First-principles data

We ran r²SCAN+U on Mn3Ta2O8 [#88] and found that its Mn spin magnetic moment ms is 4.30 μ_B. We ran PBEsol on SrMn2As2 [#164] and found that its Mn spin magnetic moment ms is 3.27 μ_B. Measurements on it find an ordered moment of 3.6 μB (trigonal CaAl2Si2-type, for Mn, neutron diffraction). When spinel manganese ferrite [#227] is calculated with PBE, the Mn spin magnetic moment ms is 3.08 μ_B and the Fe spin magnetic moment ms is 3.61 μ_B. As measured, it has an ordered moment of 4.6 μB (spinel, for Mn, 4.2 K, tetrahedral A site, neutron diffraction) and an ordered moment of 4.6 μB (spinel, for Fe, 4.2 K, octahedral B-site average, about 90% Fe, rest Mn, neutron diffraction). We ran BLYP on Mn2Mo3O8 [P63mc] and found that its Mn spin magnetic moment ms is 3.96 μ_B and its Mo spin magnetic moment ms is 0.01 μ_B. Measurements on it find an ordered moment of 4.3 μB (for Mn, 4.2 K, neutron powder diffraction). We ran PBE0 on pyrite-type manganese diselenide and found that its Mn spin magnetic moment ms is 4.49 μ_B. Measurements on it find an ordered moment of 5 μB (pyrite, for Mn). When MnB4 [P21/c] is calculated with revPBE+D3, the Mn spin magnetic moment ms is 0.00 μ_B. We ran PBEsol on L12 Mn3Ir and found that its Mn spin magnetic moment ms is 2.31 μ_B. In experiments on it, the ordered moment is 2.6 μB (L12 (AuCu3 type), for Mn). We ran PBEsol on galaxite (manganese aluminate) and found that its Mn spin magnetic moment ms is 3.81 μ_B. When it is measured, the ordered moment is 3.7 μB (spinel, for Mn, neutron diffraction). We ran r²SCAN+D3 on scacchite (manganese(II) chloride) (remark: D3 may have made this false) and found that its Mn spin magnetic moment ms is 4.44 μ_B.